Calculations on CaAl2Ge2 (11-20) [P-3m1, trigonal] (4.2 Å thick layer) with revPBE+D3(BJ) yield an electron affinity χ of 3.49 eV.

Calculations on half-Heusler yttrium platinum antimonide with LDA (remark: doubtful: it includes the strain energy of another functional's geometry) yield a formation enthalpy of -1.24 eV/atom.

In the lab, PdSn4 (Ccce) shows a volume of 23.55 Å³/atom (diffraction). With GGA-PBEsol, we obtain for PdSn4 [Ccce, orthorhombic] a V/N of 23.5 Å^3/atom.

Calculations on a two-dimensional (2D) nanosheet of alpha-germanium monoselenide (3-layer) with LDA (remark: doubtful) yield a cleavage energy Ecl of 0.40 J/m^2.